Ti2Co (Fd-3m): calculated and measured properties

Lattice constant a
- calculated, DFT (PBEsol): 11.07 Å
- calculated, r2SCAN meta-GGA: 11.16 Å
- expt.: 11.287 Å (Ti2Ni type, single crystal, single-crystal XRD)

Band gap
- calculated, TM: 0.00 eV
- calculated, DFT (PBEsol): 0.00 eV
- calculated, r2SCAN meta-GGA: 0.00 eV
- calculated, DFT-LDA: 0.00 eV
- expt.: 0 eV (a metal, no gap)